Calculated properties

When LuBiO<sub>4</sub> (lutetium bismuth oxide) in P2/c is calculated with HSE06, the theoretical E<sub>gap</sub> is 2.01 eV.

We ran r2SCAN on a (102)-oriented surface of MgHgS<sub>2</sub> (magnesium mercury sulfide) in I-42d and found that its surface energy is 0.45 J/m^2.

We ran r2SCAN on KScF<sub>4</sub> (potassium tetrafluoroscandate) in Cmcm and found that its mean atomic volume is 16.8 Å^3/atom. As measured, KScF4 (C2/m) has a volume of 16.71 Å³/atom (293 K, diffraction).

We ran r2SCAN+rVV10 on Mg(OH)F in R-3m and found that its theoretical minimum direct energy gap is 5.86 eV.

We ran r2SCAN on intermetallic Ta<sub>4</sub>Co<sub>8</sub>Ga<sub>3</sub>Al in P4/mmm and found that its bulk elastic modulus is 217 GPa.

When AuGaO<sub>2</sub> (gold gallium oxide) in P6<sub>3</sub>/mmc is calculated with r2SCAN, the shear modulus is 60 GPa and the Young's modulus E is 162 GPa.

When La<sub>4</sub>W<sub>5</sub>ReO<sub>24</sub> (lanthanum tungsten rhenium oxide) in P1 is calculated with HSE06, the theoretical energy gap including spin-orbit interaction is 2.13 eV, the theoretical density is 6.51 g/cc and the energy relative to competing phases is 9 meV per atom.

When PbO (lead(II) oxide) in P2<sub>1</sub>3 is calculated with r2SCAN, the E<sub>b</sub> (hydrogenic donor) is 71.2 meV, the hydrogenic donor radius is 7.6 Å and the ε<sub>static</sub> (point-charge screening) is 13.3.